First-principles data

According to Boltzmann equation in r2SCAN+U, with Ra's mass set to 87.6, Cu2RaO3 (Cmmm) (temperature: 300, mass of: Ra, mass: 87.6) (remark: without scattering by spins) has a directionally averaged κ_L at 300 K from the r2SCAN+U phonon BTE with one element's mass altered of 6.50 W/(m K), a lattice thermal conductivity along the most conductive direction at 300 K from the Boltzmann transport equation (r2SCAN+U, atomic mass of one element changed) of 9.10 W/(m K), a minimum over directions of the lattice thermal conductivity κ_l at 300 K from r2SCAN+U Boltzmann transport with mass substitution on one element of 3.52 W/(m K), a ratio of highest to lowest directional lattice thermal conductivity at 300 K from the Boltzmann transport equation with r2SCAN+U and a modified atomic mass for one element of 2.58, an average isotopically pure lattice thermal conductivity at 300 K (BTE, r2SCAN+U, atomic mass of one element modified) of 6.53 W/(m K) and an a-axis lattice thermal conductivity at 300 K (BTE, r2SCAN+U, atomic mass of one element modified) of 9.10 W/(m K).

According to DFT (r2SCAN), LaBiSe (P4/nmm) has a compression modulus of 61 GPa.

According to DFT (r2SCAN), BiAl(BO3)2 (C2) (gap: HSE06, wavelength: 589, thickness: 500) has a calculated Kane energy parameter of the lowest vertical band-to-band transition of 1.50 eV.

According to r2SCAN+rVV10, ZnCu2SiTe2S2 (P1) (temperature: 300) has a κ_L along c at 300 K (r2SCAN-BTE) of 5.92 W/(m K).

At the r2SCAN with the gap of HSE06, with independent particles level, FeCu4Ge2S7 (C2) shows an extinction coefficient κ of the film at a wavelength of 248 nm of 1.11 and a film refractive index at 248 nm of 2.73.

According to DFT (r2SCAN), NiBa3O4 (Pbam) has a high-frequency dielectric constant ε_∞ of 6.11, a min. optical phonon freq. (Γ point) of -32 cm⁻¹ and a wavenumber of the highest vibrational mode at the Brillouin zone center with TO–LO splitting of 541 cm⁻¹.

According to r2SCAN+U, CoSmSrO4 (I4mm) has a G-modulus of 104 GPa and an E of 260 GPa.

According to r2SCAN+rVV10, Bi3Pt2Sb (Pm) has a net magnetic moment μ of 0.0 μ_B/atom.

At the r2SCAN+rVV10 level, ZnCu2GeTe2S2 (P1) shows a calculated bandgap of 0.5 eV.

At the DFT (r2SCAN) level, a (01-12) slab of BiLa3Te2 (P-3m1) shows an E_vac − E_F of 2.9 eV.

According to DFT (r2SCAN), Cu4MgSc3 (R-3m) has a current spin polarization P (majority minus minority) of 0.00 %, a smallest unscreened plasma frequency for any polarisation direction of 4.17 eV, a maximum plasma frequency over all directions of 4.46 eV, a resistivity scaling figure of merit ρ_0 × λ of 13.5 10⁻¹⁶ Ω m², a ρλ figure of merit along the optimum axis of 12.6 10⁻¹⁶ Ω m² and a ρ_0λ along the worst transport axis of 15.5 10⁻¹⁶ Ω m².

According to r2SCAN+U+rVV10, brownmillerite-type Fe2Sr2O5 (Ima2) has a net magnetic moment μ of 0.0 μ_B/atom.

At the DFT (r2SCAN) level, ScY2N3 (C2/m) shows a density of 5.40 g cm⁻³, a signed distance to the hull of all other phases (positive above) of 56 meV/atom and an E_coh of 6.42 eV atom⁻¹.

At the r2SCAN, of the electrons alone, at long wavelengths level, Ti3GeO8 (C222) shows a n_max − n_min of 0.021 and an optical refractive index of 2.329.

According to r2SCAN+rVV10, Li3IrIn4 (I4/mmm) has a width of the energy window where the principal components of Re ε differ in sign of 0.00 eV, a CIELAB chroma C*_ab of 6, a CIE L* of 75, a redness (a*) of 2, a color coordinate b* of -6 and a minimum plasma energy over polarizations of 3.86 eV.

At the DD-RSH-CAM with spin-orbit coupling level, wurtzite-derived Zn2PN3 shows a calculated bandgap of 4.8 eV. When it is measured, the band gap is 3.8 eV (powder, 295 K, diffuse reflectance).

According to HSEsol, SnHgK2Se4 (I-42m) has a net magnetic moment μ of 0.0 μ_B/atom.

According to DFT (r2SCAN), Ag2GeS3 (Cmc21) has a calculated bandgap of 0.9 eV. In experiments on it, the band gap is 1.98 eV (optical absorption edge).

At the hybrid DFT (HSE06) level, rhombohedral YOF shows a HSE06 lattice thermal conductivity in the a direction at 300 K from the phonon BTE of 7.05 W/(m K), a BTE-calculated LTC along the b axis at 300 K using HSE06 of 7.05 W/(m K), a c-axis κ_l at T = 300 K obtained by solving the BTE at the HSE06 level of 4.62 W/(m K), a MFP below which phonons contribute 50% of κ_lat at 300 K (HSE06, BTE) of 16.9 nm, a directionally averaged lattice thermal conductivity κ_L of the isotopically pure crystal at 300 K from the HSE06 phonon BTE of 6.24 W/(m K) and a four-phonon contribution to the total scattering rate of heat-carrying phonons at 300 K (HSE06) of 6.59 %.

According to DD-RSH-CAM with spin-orbit coupling, Cu2GeSeS2 (Cc) has a calculated bandgap of 1.4 eV.

According to r2SCAN+U, Co2As2O5 (P-1) has a V/N of 13 Å^3/atom.

According to r2SCAN+U, Mg5CuO6 (C2/m) has a V/N of 9 Å^3/atom.

According to DFT (r2SCAN), Al3Pt2PdPr3 (P-62m) has a relative spread of the superconducting gap Δ_k across the Fermi surface in r2SCAN of 31 %, a r2SCAN superconducting coherence length in the clean limit of 264 nm, a clean-limit London penetration depth of 73 nm, a r2SCAN product λ⟨ω²⟩ of EPC constant and mean square phonon frequency of 129 meV² and an ω_log (r2SCAN) of 11.4 meV.

At the the bands' velocities (r2SCAN, with PBEsol's spin-orbit correction) level, Ti5GaSb3 (P63/mcm) shows a r²SCAN intraband plasma frequency with spin-orbit coupling correction, if any of 1.84 eV.

At the DFT (r2SCAN) level, AlSmO3 perovskite shows a mean linear thermal expansion coefficient at 300 K within the full quasi-harmonic approximation (r2SCAN) of 6.9 10⁻⁶/K and a degree of cancellation of the positive thermal expansivity contribution by negative-γ phonon modes at T = 300 K (r2SCAN meta-GGA) of 0.00 %.

At the r2SCAN+DMFT at 600 K with no U on the anions, paramagnetic, from the conductivity under 0.5 eV level, Ti6ON5 (C2/m) shows a plasma energy from the DMFT conductivity integrated up to 0.5 eV of 5.81 eV.

At the DFT (r2SCAN) level, GaCsS3 (P21/c) shows a compression modulus of 13 GPa.

At the hybrid DFT (HSE06) level, Sn2IF3 (C2221) shows a net magnetic moment μ of 0.0 μ_B/atom.

At the DFT (r2SCAN) level, OsNb2H2 (I4/mmm) shows a compression modulus of 232 GPa.

According to r2SCAN+rVV10, K3Al2(PO4)3 (Pna21) has a net magnetic moment μ of 0.0 μ_B/atom.

According to DFT (r2SCAN), the (321) surface of MnFe4Si3 (Im-3m) has a surface energy of 2.3 J m-2.

According to r2SCANh, Cu2Sr3O4Cl2 (I4/mmm) has a ΔE_f of -2.2 eV atom⁻¹.